SbAs3O6 in P21 | r²SCAN+rVV10 | computed band gap 4.01 eV
Ag3S in P-31m | HSE06 | computed band gap 0.00 eV
Ga2Te3 in I-42d | HSE06 | computed band gap 1.23 eV; vs lab value: Ga2Te3 (sphalerite, F-43m): band gap 1.35 eV (298 K)
InTe in Cmcm | r²SCAN+rVV10 | computed band gap 0.00 eV; vs lab value: InTe (tetragonal TlSe-type, I4/mcm): band gap 0.4 eV (77 K, scanning tunnelling spectroscopy)
AlCuTe2 in P-4m2 | DD-RSH-CAM with spin-orbit coupling | computed band gap 1.70 eV; vs lab value: AlCuTe2 (I-42d): band gap 2.06 eV
Al2Bi2Sr3O3 in R32 | HSE06 | computed band gap 1.95 eV
AgBi2O6P in P21 | G0W0 with spin-orbit coupling | computed band gap 3.89 eV
Ni4CuCa3Sr3O15 in C2 | HSE06 | computed band gap 2.01 eV
Fe5Al4 in I4/mmm | r2SCAN | computed band gap 0.00 eV
Al2Si2O7 in P-1 | HSE06 | computed band gap 7.02 eV
LaK2Sb3O10 in I41/amd | HSE06 | computed band gap 0.49 eV
CaN9 in I422 | HSE06 | computed band gap 0.00 eV
PbCa3Se4 in P2/c | HSE06 | computed band gap 3.21 eV
MgLiNaSiTe4 in Pc | HSE06 | computed band gap 2.69 eV
ordered Cs2Mg0.5Cd2.5TeS3 in P21 | HSE06 | computed band gap 2.98 eV
yellow-phase SnRbI3 | G0W0 with spin-orbit coupling | computed band gap 1.68 eV
WN2 in P6422 | r²SCANh | computed band gap 1.65 eV
ThTe4 in P4/nbm | r²SCAN+rVV10 | computed band gap 0.78 eV
MgHg2Cd8ReS12 in P1 | HSE06 | computed band gap 0.00 eV
Bi2V2WMoO14 in P-1 | HSE06 | computed band gap 3.07 eV
TcNbTi10Pb12O36 in Fmm2 | HSE06 | computed band gap 1.72 eV
Bi2Pt3K4 in P-62m | r2SCAN | computed band gap 0.00 eV
In2Ga3O6(AsO4) in P-3 | HSE06 | computed band gap 2.62 eV
NaSb3O8 in P21/c | HSE06 | computed band gap 2.73 eV
γ-WAg2O4 | HSE06 | computed band gap 3.30 eV; vs lab value: band gap 3.21 eV (powder, diffuse reflectance)
PbSrTe2 in P-3m1 | HSE06 | computed band gap 1.60 eV
MoV4Ni2O15 in P-1 | r²SCAN+U+rVV10 | computed band gap 2.23 eV
Tc3ReTl2O16 in P-1 | HSE06 | computed band gap 2.84 eV
W2TaC3 in P63/mmc | r2SCAN | computed band gap 0.00 eV
ZnBeTe2 in I-42d | DD-r²SCANH with spin-orbit coupling | computed band gap 2.76 eV
PdBaS in Immm | r2SCAN | computed band gap 0.35 eV
Ba31CaTi7SiN32 in P1 | r²SCANh | computed band gap 1.75 eV